Q: What does PET-MAD-S 1.6 (machine-learned potential) give for γ''-NbNi3 (space group I4/mmm) (-1.5% biaxial strain in the (001) plane)?
A: The mean atomic volume is 11.9 Å^3/atom.
Experiment gives unstrained NbNi3 (I4/mmm) a volume of 12.14 Å³/atom (diffraction).

Task: estimate the mBEEF result for Hf2ZrPbO8 (space group P-42m, no. 111).
Answer: mean atomic volume 11.3 Å^3/atom

Task: estimate the HSE result for MgZr2Pt9 (space group P4/mmm) (-1% biaxial strain in the (110) plane).
Answer: mean atomic volume 15.6 Å^3/atom

Q: What does PET-OMat-S (machine-learned potential) give for Hg2MgSTe2 (space group I-4m2, no. 119) (-1% equibiaxial strain in (110))?
A: The mean atomic volume is 32.4 Å^3/atom.